Compound, Space group, System, Method, Remark, Result, measured
monoclinic Ag1 O1, "C2/m, monoclinic", -, TASK, -, reflectivity at 589 nm 37.95 %; n(589 nm) 1.705; k (589 nm) 1.917; n(193 nm) 1.408; k (193 nm) 0.769, -
cubic Mo3 Ta1, "Fm-3m, cubic", -, PET-OMAD-S (machine-learned potential), -, ΔH_f -0.10 eV atom⁻¹, -
LaSF, P4/nmm, -, r2SCAN, -, calculated band gap 1.87 eV, band gap = 2.8 eV (optical absorption edge)
trigonal Br1 Cl1 H2 O2 Pb1 Sr1, "P3m1, trigonal", "superlattice, 1/1 stacking", TASK, -, electron effective mass m* 0.76 m_e, -
Ga4Se4TeS, Imm2, 1 + 1 superlattice, SevenNet-0 (machine-learned potential), -, shear modulus (VRH average) 11.80 GPa; aggregate Young's modulus Y (VRH) 29.83 GPa; largest normal-mode wavenumber at the simulation cell's Brillouin-zone center 335.0 1/cm; VRH Poisson's ratio 0.264; isotropic aggregate V_P 2.946 km s⁻¹; polycrystalline shear wave velocity 1.669 km s⁻¹, -
trigonal Cu2 Lu1 Sc1 Si2, "P-3m1, trigonal", "superlattice, 1/1 stacking", WC, -, density of states within about 0.4 eV of the Fermi energy 0.440 states/eV per atom, -
orthorhombic Ir1 Nb2 Pt1 Si2, "Pmc2_1, orthorhombic", "superlattice, 1/1 stacking", r2SCAN+rVV10+SOC, -, density of states within about 0.4 eV of the Fermi energy 0.444 states/eV per atom, -
monoclinic Pb3 Se2 Sn1 Te2, "Cm, monoclinic", -, r2SCAN+rVV10, -, median optical transition energy 2.391 eV, -
monoclinic ordered Pd2Al1.5Ga1.5, "P2/m, monoclinic", "superlattice, 1/1 stacking", HSE06, -, calculated band gap 0.00 eV, -
perovskite BaSnO3, -, -, PBEsol, -, ΔH_f -2.30 eV atom⁻¹, -
Ta4Mn3Fe, Pmmm, -, PET-OMat-S (machine-learned potential), -, ΔH_f -0.26 eV atom⁻¹, -
A15 Nb3Si, "Pm-3n, cubic", -, r2SCAN, -, density of states within about 0.4 eV of the Fermi energy 1.045 states/eV per atom, -
rhombohedral ordered Hf2Zr1.5Ti1.5Rh, "R-3m, rhombohedral", "superlattice, 1/1 stacking", r2SCAN, -, density of states within about 0.4 eV of the Fermi energy 1.107 states/eV per atom, -
triclinic Co1 Cu6 Ir1 Ni1 Pt1, "P1, triclinic", "superlattice, 2/2 stacking", PET-OMat-S (machine-learned potential), -, ΔH_f 0.00 eV atom⁻¹, -
MgYCuP2, P3m1, -, mBJ, -, harmonic mean of the directional hole effective masses 0.340 m_e, -
tetragonal Fe3 Hf2 Mn1 Zr2, "P4/mmm, tetragonal", "superlattice, 4/4 stacking", PBEsol, "doubtful: the average over energy may be far from the value at the Fermi level itself, and can even change the other way", density of states within about 0.4 eV of the Fermi energy 0.730 states/eV per atom, -